{"formula": "trigonal IrAgTl2Cl6", "sg": "P-3m1, #164", "xc": "PET-OMat-S (machine-learned potential)", "ΔEf [eV per atom]": -0.9}
{"formula": "monoclinic SnSi4Ge2C", "sg": "Pm, #6", "case": "+2% (001) biaxial strain, out-of-plane dimension fixed", "xc": "r²SCAN+SOC", "near-Fermi-level density of states (DOS, window half-width ≈ 0.2 eV) [states/eV per atom]": 0.097, "E_strain [meV/atom]": 10.16, "⟨σ∥⟩ (tension positive) [GPa]": 3.985}
{"formula": "Mo2N", "sg": "I41/amd", "xc": "HSE06 hybrid DFT", "near-Fermi-level density of states (DOS, window half-width ≈ 0.2 eV) [states/eV per atom]": 0.524}
{"formula": "rhombohedral Mg2BaLi2Si2", "sg": "R-3m, #166", "xc": "r2SCAN meta-GGA", "average volume per atom [Å^3/atom]": 23, "lab value": "volume = 22.52 Å³/atom (293 K, diffraction)"}
{"formula": "tetragonal BeO", "sg": "P42/mnm, #136", "xc": "r2SCAN meta-GGA", "average volume per atom [Å^3/atom]": 7, "lab value": "volume = 6.97 Å³/atom (diffraction)"}
{"formula": "CuP", "sg": "Cmcm", "case": "on the lattice of RuP", "xc": "HSE06 hybrid DFT", "computed E_gap [eV]": 0.0}
{"formula": "In2GaB6", "sg": "R-3m", "xc": "SG4", "ΔEf [eV per atom]": 0.4}
{"formula": "rhombohedral Nb5Ta2", "sg": "R-3m, #166", "xc": "MACE-MPA-0 (machine-learned potential)", "ΔEf [eV per atom]": 0.0}
{"formula": "SrBiAsO6", "sg": "P312", "case": "+2.4% biaxial strain in the (0001) plane", "xc": "HSE06 hybrid DFT", "computed E_gap [eV]": 2.9}
{"formula": "monoclinic Ag2CO3", "case": "+1.5% (010) biaxial strain, out-of-plane dimension fixed", "xc": "HSE06 hybrid DFT", "remark": "without LO-TO splitting", "maximum zone-center phonon frequency (no LO-TO splitting) [1/cm]": 1551}
{"formula": "trigonal Nb2VZrN4", "sg": "P3m1, #156", "xc": "DFT (PBEsol)", "C33 [GPa]": 644.2, "C44 [GPa]": 153.6, "Poisson's ratio (Hill)": 0.260, "longitudinal sound velocity vl (polycrystalline) [km s⁻¹]": 8.439, "transverse wave speed cT in a polycrystalline solid [km s⁻¹]": 4.810, "θD from the mean sound velocity [K]": 732.9}
{"formula": "Cs2SnSb2", "sg": "Ibam", "xc": "r2SCAN meta-GGA", "electron effective mass m* [m₀]": 1.02}
{"formula": "trigonal RhLiNa2H6", "sg": "P-3m1, #164", "xc": "PET-MAD-S 1.6 (machine-learned potential)", "arithmetic mean of the Voigt and Reuss shear moduli [GPa]": 10.27, "E_Hill [GPa]": 26.62, "C11 [GPa]": 51.49, "C12 [GPa]": 12.48, "C13 [GPa]": -1.16, "C33 [GPa]": 72.05}
{"formula": "orthorhombic ordered MgSe0.25Te0.75", "sg": "Pmn21, #31", "xc": "TPSSh", "computed E_gap [eV]": 3.3}
{"formula": "rhombohedral Bi2SnS2Te2", "sg": "R3m, #160", "xc": "rVV10", "computed E_gap [eV]": 0.0}
{"formula": "orthorhombic Ir2HfMg", "sg": "Immm, #71", "xc": "r2SCAN meta-GGA", "computed E_gap [eV]": 0.0}